## AlGa2N3 [Imm2]
r²SCAN results
volume: 11 Å³/atom

## LuAl [Pm-3m], +0.8% uniaxial strain along [001]
HSE06 results
volume: 22 Å³/atom

## hexagonal PtNi₅ [#187]
LDA results
volume: 11 Å³/atom

## cubic InN (indium mononitride) [#216]
PBEsol+D3(BJ) results
volume: 15 Å³/atom
experiment: InN (P63mc): volume = 15.39 Å³/atom (diffraction)

## orthorhombic K₂PdPt₂Te₄ [#69]
PBEsol results
volume: 30 Å³/atom

## rhombohedral GaAlO₃ [#160], at p = 1 GPa
PET-MAD-S 1.6+D3(BJ) (machine-learned potential) results
volume: 10 Å³/atom

## rhombohedral HgCrF₆ [#148]
r²SCAN results
volume: 14 Å³/atom
experiment: volume = 13.54 Å³/atom (diffraction)

## BiSbO3 [Pna21]
SevenNet-0 (machine-learned potential) results
volume: 18 Å³/atom

## BaCa3CdTe5 [Cm]
PET-OMAD-S+D3(BJ) (machine-learned potential) results
volume: 31 Å³/atom

## tetragonal LiYS₂ [#141]
r²SCAN results
volume: 21 Å³/atom

## Cd3HgSTe3 [Pm], at 3 GPa
r2SCANh results
volume: 31 Å³/atom

## cubic Al₈AsN₇ [#216]
PET-OMat-S (machine-learned potential) results
volume: 12 Å³/atom

## RbAu [Fm-3m]
LC-ωPBE results
volume: 45 Å³/atom
experiment: RbAu (Pm-3m): volume = 34.64 Å³/atom (diffraction)

## Ag2ZnSiSe4 [I-4]
MS-PBEl results
volume: 24 Å³/atom

## orthorhombic CaAg₂ [#74]
HSE06 results
volume: 24 Å³/atom
experiment: volume = 23.05 Å³/atom (diffraction)

## orthorhombic NbWIr₂ [#47]
PBEsol results
volume: 15 Å³/atom